[DFT-LDA] CaY₂Se₄ (calcium yttrium selenide) (space group Imma), (110) facet, 11.6 Å slab: E_vac − E_CBM = 4.0 eV
[r²SCAN+rVV10] scheelite-type CaMoO4 (space group I41/a), (001) surface, 8.5 Å film: E_vac − E_CBM = 4.0 eV
[hybrid DFT (HSE06)] BiF₃ (bismuth fluoride) (space group Cmcm), (001) facet, 10.9 Å slab: E_vac − E_CBM = 3.1 eV
[rVV10] Mo2S2SeTe (space group C2/m), sheet, 2 layers: E_vac − E_CBM = 4.6 eV
[DFT (PBEsol)] Mg₂CuInS₄ (magnesium copper indium sulfide) (space group I4̄2m), (100) facet, 14.0 Å slab: E_vac − E_CBM = 4.0 eV
[HISS] GeO, two-dimensional (2D) nanosheet: E_vac − E_CBM = 2.5 eV
[hybrid DFT (HSE06)] MgZnO2 (space group Pna21), (100) surface, 8.5 Å film: E_vac − E_CBM = 2.9 eV
[DFT (r2SCAN)] Cd₄HgSSe₄ (space group Imm2), (100) facet, 6.4 Å slab: E_vac − E_CBM = 4.3 eV
[optPBE-vdW] Ba₂GeNAs (space group P2₁/m), (010) facet, 10.4 Å slab: E_vac − E_CBM = 2.8 eV
[hybrid DFT (HSE06)] At₂Br, Br-site I in a sheet, 1 in every 12 substituted (remark: doubtful: it relaxed to a cell whose proportions differ from the given one's by over 8%): E_vac − E_CBM = 4.4 eV
[DFT (r2SCAN)] CdZnO2 (space group Pna21), (100) surface, 8.8 Å film: E_vac − E_CBM = 4.8 eV
[DFT (PBEsol)] SrCo₄Ge₆ (strontium cobalt germanide), (001) surface slab, ~8 Å thick, indexed on the ordered crystal's axes, outermost Ge replaced by Si: E_vac − E_CBM = 4.2 eV
[HSE06+D3] RhTeBr (space group P2₁/m), two-dimensional (2D) nanosheet, 2 monolayers: E_vac − E_CBM = 5.2 eV
[hybrid DFT (HSE06)] Ba₂Ag₂S₂Se (space group C2/m), (001) facet, 11.9 Å slab: E_vac − E_CBM = 2.6 eV
[r²SCAN+rVV10] CsCuF₃ (cesium copper fluoride) (space group P4/mbm), (100) facet, 6.4 Å slab: E_vac − E_CBM = 5.4 eV
[rev-vdW-DF2] Ga4BAs4Sb (space group R3m), (11-20) surface, 7.9 Å film: E_vac − E_CBM = 4.1 eV
[WC] MnFe₂F₈ (manganese iron fluoride) (space group I4̄2m), (110) facet, 10.0 Å slab (remark: not the ground state): E_vac − E_CBM = 6.8 eV
[WC] PbS (lead sulfide) (space group P2₁/m), (010) facet, 6.0 Å slab: E_vac − E_CBM = 4.0 eV; vs experiment: PbS (Fm-3m): electron affinity 4.6 eV (300 K)
[DFT-LDA] CuV₂F₁₂ (copper vanadium fluoride) (space group P1̄), two-dimensional (2D) nanosheet, number of layers: 1: E_vac − E_CBM = 7.9 eV
[hybrid DFT (HSE06)] YSc₂N₃ (yttrium scandium nitride) (space group P2₁/m), (100) facet, 11.3 Å slab: E_vac − E_CBM = 2.5 eV
[r²SCAN+rVV10] SnSe (tin selenide) (space group P2₁/m), two-dimensional (2D) nanosheet, 2 monolayers (remark: doubtful: the cells may differ in a second way, such as a distortion that only some of them made, so their differences needn't come from the stated change): E_vac − E_CBM = 3.5 eV; vs experiment: SnSe (orthorhombic (GeS-type, Pnma)): electron affinity 4.03 eV ((100) face, photoemission plus optical absorption)
[vdW-DF3-opt1] Hf₃Zr₂Se₁₀ (hafnium zirconium selenide) (space group C2/m), two-dimensional (2D) nanosheet, number of layers: 1: E_vac − E_CBM = 5.2 eV
[mTASK] BeGeN2, (110) film, about 7 Å thick (on the ordered crystal's own axes), with Cd for the outermost Be: E_vac − E_CBM = 2.3 eV
[DFT-LDA] InSbSe₃, neutral Se monovacancy (next to 3 In and 3 Sb) in a sheet, 20 atoms/cell: E_vac − E_CBM = 5.0 eV
[DFT (PBEsol)] LaInOSe₂ (space group P4/nmm), (101) facet, 7.8 Å slab: E_vac − E_CBM = 2.8 eV
[HISS] LiCN4H2O, B substituting for C in a sheet, 1 in 4 (remark: doubtful): E_vac − E_CBM = 3.6 eV
[HISS] Sr₂SnS₃ (strontium tin sulfide) (space group C2/c), (110) facet, 10.8 Å slab: E_vac − E_CBM = 1.6 eV
[r²SCAN+rVV10] SrThBr₆ (strontium thorium bromide) (space group Pmma), two-dimensional (2D) nanosheet, number of layers: 1: E_vac − E_CBM = 4.1 eV
[DFT-LDA] SrCa₄S₅ (strontium calcium sulfide) (space group C2/m), (100) facet, 5.8 Å slab: E_vac − E_CBM = 3.5 eV
[hybrid DFT (HSE06)] Cs₂Tl₃Cl₅ (cesium thallium chloride) (space group C2/m), (100) facet, 13.3 Å slab: E_vac − E_CBM = 1.8 eV
[DFT (PBEsol)] LaYO₃ (lanthanum yttrium oxide) (space group R3̄), (0001) facet, 10.2 Å slab: E_vac − E_CBM = 0.9 eV
[r²SCAN+D3(BJ)] RbLiZnO₂ (rubidium lithium zinc oxide) (space group I4̄m2), (100) facet, 3.5 Å slab: E_vac − E_CBM = 1.7 eV